Computed values

When Ag2Al2Se3Te (space group C2) (-1% biaxial strain parallel to (001)) is calculated with PBEsol, the volume is 25 Å³/atom. When Pt2In2B (space group Immm) is calculated with r2SCAN, the volume is 17 Å³/atom. We ran HSE06 on AgCuZnGeTe4 (space group I-4) (+1.5% biaxial strain parallel to (001)) and found that its volume is 29 Å³/atom. When Ta2V5 (space group I4/mmm) is calculated with PBEsol, the volume is 14 Å³/atom. We ran r2SCAN on Hf3SiO8 (space group Immm) and found that its volume is 11 Å³/atom. When TaNi5 (space group P-62m) (-1.5% [0001] uniaxial strain) is calculated with r2SCAN, the volume is 11 Å³/atom. When In4AsSb3 (space group R3m) is calculated with PBEsol, the volume is 33 Å³/atom. We ran r2SCAN on Heusler TiPd2Sn (space group Fm-3m) and found that its volume is 17 Å³/atom. When Ba2IrCu (space group R3m) is calculated with PBEsol, the volume is 33 Å³/atom. We ran PBEsol on PdPtIn2 (space group Fm-3m) and found that its volume is 17 Å³/atom. We ran r2SCAN on Cu2CdSnTeS3 (space group Cm) and found that its volume is 23 Å³/atom. When ordered ZnS0.5Se0.5 (space group P-4m2) (+1.6% biaxial strain parallel to (001)) is calculated with Stillinger-Weber (force field), the volume is 22 Å³/atom. We ran MACE-MPA-0 (machine-learned potential) on MgZn2O3 (space group P-3m1) and found that its volume is 10 Å³/atom. When Si (space group Ia-3) (-2% biaxial strain in the (001) plane) is calculated with SCC-DFTB (tight binding), the volume is 18 Å³/atom. In experiments on unstrained Si (Ia-3), the volume is 18.26 Å³/atom (diffraction). We ran PBEsol on MgCdZn3Te5 (space group Imm2) and found that its volume is 30 Å³/atom. When Au2CuPS4 (space group I-4) is calculated with r2SCAN, the volume is 20 Å³/atom. When Sn4Ge7Si (space group P3m1) (-1% biaxial strain parallel to (0001)) is calculated with BLYP, the volume is 29 Å³/atom. When Y2ZrN3 (space group P-3m1) (at p = 8 GPa) is calculated with HSE12s, the volume is 13 Å³/atom. We ran optB86b-vdW on ScHf3C2S2 (space group P3m1) and found that its volume is 15 Å³/atom. When Ta2Nb (space group I4/mmm) is calculated with PET-MAD-S 1.6 (machine-learned potential), the volume is 18 Å³/atom. When rock-salt InAs (space group Fm-3m) (+1% biaxial strain in the (001) plane) is calculated with HSE06, the volume is 23 Å³/atom. Experimentally, unstrained InAs (F-43m) has a volume of 27.79 Å³/atom (diffraction). We ran PBEsol on Co2ZrGe2 (space group I4/mmm) and found that its volume is 14 Å³/atom. When Sn2Si7C (space group R3m) is calculated with GFN1-xTB (tight binding), the volume is 21 Å³/atom. We ran MACE-MPA-0 (machine-learned potential) on Cd3As2O8 (space group P-1) and found that its volume is 15 Å³/atom. Experimentally, Cd3As2O8 (P21/c) has a volume of 13.91 Å³/atom (diffraction).